Calculated properties

r2SCAN+D3(BJ) predicts that CdZnO2 (P-4m2) (+1.2% biaxial strain in the (001) plane) has a theoretical energy gap of 0.39 eV. RPBE gives GaAl₂YN₄ (Cmmm, orthorhombic) a hole effective mass (harmonic mean over directions) of 0.625 m₀. revPBE predicts that Ni₂OSe (R3̄m, rhombohedral) has a ΔEf of -0.12 eV per atom. PBEsol0 predicts that WMgCd₂O₆ (I4/m, tetragonal) has a theoretical energy gap of 3.76 eV. PET-OMat-S (machine-learned potential) predicts that SiWN₂ (P3m1, trigonal) has a mean atomic volume of 10.6 Å³/atom. GGA-PBE predicts that Bi₃Sr₄ (I4̄3d, cubic) (remark: doubtful) has an electronic DOS in a window of about ±0.4 eV centered on the Fermi energy of 0.561 states/eV per atom. GGA-PBE predicts that CuCoHf₄ (C2/m, monoclinic) (-1.5% [010] uniaxial strain) has a lattice constant a of 11.35 angstrom, a cell length b of 3.133 angstrom, a unit-cell parameter c of 6.393 angstrom, a mass density of 12.74 g/cm^3, an average distance from each atom to its closest neighbor of 2.777 angstrom and a shortest bond length from Cu to its first coordination sphere of 2.807 angstrom. PET-OMat-S+D3(BJ) (machine-learned potential) gives anti-Ruddlesden-Popper Ba₄Sb₂O (I4/mmm, tetragonal) a mean atomic volume of 36.1 Å³/atom. Measurements on it find a volume of 33.55 Å³/atom (diffraction). PET-OMat-S (machine-learned potential) gives rock-salt zirconium monoarsenide a polycrystalline shear modulus in the Voigt-Reuss-Hill approximation of 43.99 GPa, a VRH-averaged elastic modulus E of 117.9 GPa, a ΔE relative to P63/mmc of 61.79 meV/atom, an isotropic Poisson ratio (VRH) of 0.340, a polycrystalline P-wave velocity of 5.184 km s⁻¹ and a polycrystalline transverse sound velocity of 2.554 km s⁻¹. MACE-MPA-0 (machine-learned potential) predicts that AlGaNSb (Pmc2₁, orthorhombic) (remark: doubtful: it relaxed to a cell whose proportions differ from the given one's by over 8%) has a min. optical phonon freq. at Γ (imag. as negative) of 65.23 cm-1. GGA-PBE gives LiAu2As2 (I4/mmm) (on the lattice of LiAu2P2) an average distance from each atom to its closest neighbor of 2.582 angstrom and a mean first-shell distance at the As site of 2.285 angstrom. revPBE gives LiBeAs (P4/nmm) a theoretical energy gap of 1.39 eV. GW (G0W0 from PBE) predicts that SnHfO₄ (P4̄m2, tetragonal) has a theoretical energy gap of 2.91 eV. GGA-PBEsol predicts that HfVS4 (Cmmm) has a ΔEf of -1.08 eV per atom. GGA-PBE predicts that Sn₄As₃ (R3̄m, rhombohedral) (remark: doubtful) has an electronic DOS in a window of about ±0.2 eV centered on the Fermi energy of 0.358 states/eV per atom. MACE-MPA-0 (machine-learned potential) predicts that PtNi7Ge2Si6 (Pm) has a mean atomic volume of 12.9 Å³/atom. GW (G0W0 from PBE) predicts that Ruddlesden-Popper barium orthoplumbate (I4/mmm, tetragonal) has a theoretical minimum direct band gap of 2.175 eV. r2SCAN meta-GGA gives CdHf₂ (I4/mmm, tetragonal) (remark: without LO-TO splitting) a highest Γ-point phonon frequency of 150 cm-1. GGA-PBE gives CdNiTb₄ (F4̄3m, cubic) a lattice constant a of 13.54 angstrom. Measurements on CdNiTb4 (F-43m) find a = 13.534 Å (Guinier powder X-ray diffraction). DFT-LDA gives BaAg2S2 (P-3m1) a mean atomic volume of 22.2 Å³/atom. In experiments on it, the volume is 23.97 Å³/atom (diffraction). GGA-PBE predicts that 2H-tungsten diselenide (P6₃/mmc, hexagonal) (strained +1.5% in shear between [11̄00] and [0001]) has a hole effective mass (harmonic mean over directions) of 0.828 m₀. Experiment gives WSe2 (monolayer, P63/mmc) a hole mass of 0.45 m_e (monolayer, temperature dependence of Shubnikov-de Haas oscillation amplitude). rev-vdW-DF2 gives ordered GeS₀.₂₅Te₀.₇₅ (Pm, monoclinic) ((001)-plane biaxial strain: +0.75%) an E_strain of 0.936 meV/atom and an avg. in-plane stress (+ = tension) of 0.753 GPa. GGA-PBEsol predicts that NbTaO₅ (Pm, monoclinic) (+2.4% biaxial strain in (001), no Poisson relaxation) has an E_strain of 25.93 meV/atom and an avg. in-plane stress (+ = tension) of 11.99 GPa. HSE06@PBE gives a sheet of MgGeBr5Cl (remark: doubtful) an EA of 5.13 eV. r2SCAN+rVV10 gives ordered Mg₀.₅Cd₀.₅CuO₂ (P4mm, tetragonal) (pressurized to 7.5 GPa) a lattice constant a of 3.829 angstrom, a unit-cell parameter c of 6.030 angstrom, a mass density of 6.157 g/cm^3, an average distance from each atom to its closest neighbor of 1.967 angstrom, a shortest bond length from Mg to its first coordination sphere of 1.920 angstrom and a maximum distance from Mg to its first-shell neighbors of 1.920 angstrom. GGA-PBEsol gives Ge2Bi2Te5 (Cm) (-3% uniaxial strain along [010], other dimensions held) an E_strain of 12.33 meV/atom and a uniaxial stress σ (positive in tension) of -4.313 GPa. optB86b-vdW predicts that CoPdSi2 (P21) has a total density of states (TDOS) at EF of 0.440 states/eV per atom. GGA-PBE predicts that a sheet of As2SeS2 (-1% biaxial strain in its plane) has a VBM depth below vacuum of 5.66 eV. PBE+rVV10L predicts that ordered Ba₀.₅Sr₀.₅HfO₃ (Pmm2, orthorhombic) ((100)-plane biaxial strain: +3%) has an electron effective mass of 0.59 m₀. HSE06 hybrid DFT gives a nanosheet of WTe₂ (tungsten ditelluride) a theoretical energy gap of 1.50 eV. PET-OMAD-S+D3(BJ) (machine-learned potential) gives ordered Hf₀.₅Zr₀.₅Se₂ (P3̄m1, trigonal) (strained +1.2% in shear between [11̄00] and [112̄0]) an E_strain of 0.390 meV/atom and a shear stress τ of 0.485 GPa. GGA-PBEsol predicts that ordered Ba₀.₅Sr₀.₅TiO₃ (P4/mmm, tetragonal) (-0.8% [110] uniaxial strain) has a theoretical minimum direct band gap of 1.999 eV. In the lab, Ba0.5Sr0.5TiO3 (alloy, Pm-3m) shows a smallest direct gap of 3.96 eV (film, optical transmittance).